{"compound": "Co5Ni", "space_group": "P-62m", "system": "(10-10) slab, film thickness 7.4 Å", "method": "r²SCAN+rVV10", "remark": "doubtful", "spin polarization near the Fermi level [%]": -54.25}
{"compound": "SrMoF6", "space_group": "Fm-3m", "method": "TM", "spin polarization near the Fermi level [%]": 100, "maximum atom-resolved spin moment [μ_B]": 1.698}
{"compound": "BaMn2PAs", "space_group": "I4mm", "system": "germanium atom occupying an arsenic lattice site, 1 out of 5", "method": "LDA", "spin polarization near the Fermi level [%]": -24.97, "total spin moment per cell [μ_B]": 17.48, "maximum atom-resolved spin moment [μ_B]": 1.888}
{"compound": "Ag2NiGaF8", "space_group": "Cmmm", "system": "(010) slab, film thickness 3.7 Å", "method": "r²SCAN+rVV10", "remark": "doubtful", "spin polarization near the Fermi level [%]": 50.49}
{"compound": "Ca2Mn3NiAs4", "space_group": "P-4m2", "method": "r2SCAN", "spin polarization near the Fermi level [%]": -17.61, "maximum atom-resolved spin moment [μ_B]": 4.080}
{"compound": "MnCuFe8Pd4Ni2", "space_group": "I4/mmm", "method": "PBEsol", "spin polarization near the Fermi level [%]": -20.03, "energy of mixing ΔE_mix (reference states: MnFe4Pd2Ni and CuFe4Pd2Ni, both in space group P4/mmm) [meV atom⁻¹]": -8.715}
{"compound": "CsCl-type DyAl", "system": "(110) slab, film thickness 10.1 Å", "method": "PBEsol", "spin polarization near the Fermi level [%]": -88.02, "maximum atom-resolved spin moment [μ_B]": 4.694}
{"compound": "NiAg2Al5", "space_group": "R3m", "system": "(11-20) slab, film thickness 4.3 Å", "method": "HSE12", "spin polarization near the Fermi level [%]": 2.06, "maximum atom-resolved spin moment [μ_B]": 0.914}
{"compound": "WV3Se8", "space_group": "Cm", "system": "2D sheet, 2 monolayers", "method": "r²SCAN+rVV10", "remark": "doubtful", "spin polarization near the Fermi level [%]": -12.85}
{"compound": "Mg2CeSi2", "space_group": "P4/mmm", "method": "PBEsol", "spin polarization near the Fermi level [%]": 37.70, "G_VRH [GPa]": 54.73, "Young's modulus (Voigt–Reuss–Hill average) [GPa]": 130.7, "single-crystal elastic constant C11 [GPa]": 129.6, "single-crystal elastic constant C12 [GPa]": 41.17, "single-crystal elastic constant C13 [GPa]": 33.32}
{"compound": "full-Heusler MnFe2Si", "system": "beryllium atom occupying an iron lattice site, 25% Be doping", "method": "PBEsol", "remark": "doubtful: the average over energy may be far from the value at the Fermi level itself, and can even change the other way", "spin polarization near the Fermi level [%]": 70.81}
{"compound": "TaCoAl2", "space_group": "P4/mmm", "system": "(110) slab, film thickness 6.0 Å", "method": "LDA", "remark": "doubtful", "spin polarization near the Fermi level [%]": -4.83}
{"compound": "Mg8MnNi15", "space_group": "R-3m", "method": "LDA", "remark": "doubtful", "spin polarization near the Fermi level [%]": 0.83}
{"compound": "paramontroseite VO2", "space_group": "Pnma", "system": "hafnium atom occupying a vanadium lattice site, 1 out of 8", "method": "r2SCAN", "spin polarization near the Fermi level [%]": 99.54, "total spin moment per cell [μ_B]": 7}
{"compound": "ErIr2Si2", "space_group": "I4/mmm", "method": "r2SCAN", "spin polarization near the Fermi level [%]": -55.08, "maximum atom-resolved spin moment [μ_B]": 2.841, "experimental value": "ordered moment = 8.76 μB (for Er, neutron diffraction and Mössbauer study)"}
{"compound": "GdTe2", "space_group": "P4/nmm", "method": "PBEsol", "spin polarization near the Fermi level [%]": -84.19, "maximum atom-resolved spin moment [μ_B]": 6.734}
{"compound": "Mg4CeNdSi4", "space_group": "I4/mmm", "method": "PBEsol", "spin polarization near the Fermi level [%]": 58.14, "maximum atom-resolved spin moment [μ_B]": 3.269}
{"compound": "HfTiAu10Zn8", "space_group": "I4/mmm", "method": "r2SCAN", "spin polarization near the Fermi level [%]": 9.98}
{"compound": "MnAu2Ag6", "space_group": "C2/m", "system": "(001) slab, film thickness 12.1 Å", "method": "r2SCAN", "remark": "doubtful", "spin polarization near the Fermi level [%]": -8.61}
{"compound": "FePtPdNi5", "space_group": "Amm2", "system": "gallium atom occupying a platinum lattice site, 1 out of 4", "method": "optPBE-vdW", "remark": "doubtful: the average over energy may be far from the value at the Fermi level itself, and can even change the other way", "spin polarization near the Fermi level [%]": -44.58}
{"compound": "MnCr2TeO8", "space_group": "Cmmm", "system": "neutral chromium vacancy, 24-atom supercell", "method": "r²SCAN+rVV10", "remark": "not the ground state; doubtful: the average over energy may be far from the value at the Fermi level itself, and can even change the other way", "spin polarization near the Fermi level [%]": 95.73}
{"compound": "cubic Laves phase YbFe2", "space_group": "Fd-3m", "system": "neutral ytterbium vacancy, 24-atom supercell", "method": "HSE06", "spin polarization near the Fermi level [%]": -57.57, "total spin moment per cell [μ_B]": 42.61, "maximum atom-resolved spin moment [μ_B]": 3.034}
{"compound": "corundum-type V2O3", "space_group": "R-3c", "system": "Cl substituting for O, 1 in 24", "method": "GAM", "spin polarization near the Fermi level [%]": 98.34, "total spin moment per cell [μ_B]": 33, "maximum atom-resolved spin moment [μ_B]": 2.080}
{"compound": "Ni3In", "space_group": "P6_3/mmc", "system": "gallium atom occupying an indium lattice site, 1 out of 6", "method": "PBEsol", "remark": "doubtful: the average over energy may be far from the value at the Fermi level itself, and can even change the other way", "spin polarization near the Fermi level [%]": -18.61}
{"compound": "ScHfN2", "space_group": "P4/mmm", "system": "vanadium atom occupying a hafnium lattice site, 1 out of 8", "method": "r2SCAN", "spin polarization near the Fermi level [%]": 7.73}
{"compound": "cubic BaFeO3", "space_group": "Pm-3m", "method": "r²SCAN-L", "remark": "doubtful", "spin polarization near the Fermi level [%]": -20.15}
{"compound": "Ni13Au3", "space_group": "Amm2", "system": "platinum atom occupying a gold lattice site (next to 2 Au and 10 Ni), 1 out of 6", "method": "r2SCAN", "remark": "doubtful: the average over energy may be far from the value at the Fermi level itself, and can even change the other way", "spin polarization near the Fermi level [%]": -73.33}
{"compound": "Ir2O2F3", "system": "film, in (001) orientation,, thickness: approx. 11 Å, indexing: ordered cell, substitution: Br for outermost F", "method": "GAM", "spin polarization near the Fermi level [%]": 7.65, "maximum atom-resolved spin moment [μ_B]": 0.855}
{"compound": "ScVF6", "space_group": "Fm-3m", "system": "neutral V-on-Sc antisite, 32-atom cell", "method": "r2SCAN", "remark": "doubtful: the run may have ended in a false, metastable or unconverged electronic or spin state", "spin polarization near the Fermi level [%]": 100}
{"compound": "NiCu3Al2", "space_group": "P3m1", "system": "zinc atom occupying an aluminum lattice site (site 1 of 4), 25% Zn doping", "method": "r²SCAN+rVV10", "spin polarization near the Fermi level [%]": -14.33, "maximum atom-resolved spin moment [μ_B]": 0.406}
{"compound": "Co2AlSi", "system": "film, in (110) orientation,, thickness: approx. 8 Å, indexing: ordered cell, substitution: In for outermost Al", "method": "HSE06", "remark": "doubtful", "spin polarization near the Fermi level [%]": 25.32}
{"compound": "BiNiF6", "space_group": "R-3", "system": "Cd substituting for Ni, 1 in 4", "method": "r2SCAN", "remark": "doubtful", "spin polarization near the Fermi level [%]": 21.82}